First-principles data

Ga₄Al₄TeSe₇ (P3m1, #156); r²SCAN+D3(BJ)-ATM; formation energy -0.71 eV per atom
Zr₃Cd₃Cu₂ (P6̄2m, #189); HSEsol; volume 18.6 Å³ per atom
H4NF (P63mc), at 3 GPa; PET-OMat-S+D3(BJ) (machine-learned potential); volume 9.3 Å³ per atom [expt.: H4NF (P63mc) at ambient pressure: volume 10.17 Å³/atom (diffraction)]
ScNi₄Au (F4̄3m, #216), +2.4% [111] uniaxial strain; r²SCAN; lattice constant a 6.781 Å; density 10.16 g/cm³; mean distance to the nearest neighbour 2.514 Å; shortest distance from Au to its first shell of neighbours 2.786 Å; longest distance from Au to its first shell of neighbours 2.982 Å; mean transverse strain -0.641 % [expt.: unstrained ScNi4Au (MgSnCu4 type, F-43m): a = 6.828 Å (X-ray powder diffraction)]
Al₅P₂AsSb₂ (I4̄m2, #119); GAM; mean electron effective mass 0.27 electron masses
V₆Mo₃ZnSn₂ (Immm, #71), lattice fixed to that of V₆Mo₃Al₂Zn; MACE-MPA-0 (machine-learned potential); lowest optical phonon at the zone centre (negative if imaginary) 88.75 cm⁻¹
Y₂MoWO₈ (C2, #5); HSE03 (remark: doubtful); computed band gap 0.94 eV
GaInSSe (R3m); PBEsol; formation energy -0.41 eV per atom
PtAlO₂ (R3̄m, #166); r²SCAN; lowest optical phonon at the zone centre (negative if imaginary) 178.5 cm⁻¹
AlB2-type molybdenum diboride; PBEsol; volume 8.6 Å³ per atom [expt.: volume 8.36 Å³/atom (diffraction)]
delafossite copper aluminum oxide (R3̄m, #166), under biaxial strain of +1.5% in the (101̄0) plane, other dimensions fixed; rigid-ion Morse (force field) (remark: without LO-TO splitting); highest zone-center phonon frequency 883 cm⁻¹ [expt.: unstrained CuAlO2 (delafossite, R-3m): highest zone-centre phonon 767 cm⁻¹ (powder, Raman spectroscopy)]
Ag2CdI4 (I-42m), -1.2% biaxial strain in the (100) plane; r²SCAN; static dielectric constant 6.4
ScNi₄In (Cmmm, #65); HSE03; volume 14.4 Å³ per atom
Pb3W2N6 (I4/mmm); PBEsol (remark: without LO-TO splitting); highest zone-center phonon frequency 835 cm⁻¹
Ti₃MnFe₂ (P4/mmm, #123); MGGAC; density of states within about 0.2 eV of the Fermi level 0.402 states/eV per atom; spin polarisation near the Fermi level -58.26 %; largest spin moment on one atom 1.470 μB
TiZr₃Nb₂N₆ (P6̄m2, #187); PET-MAD-S 1.6 (machine-learned potential); formation energy -1.74 eV per atom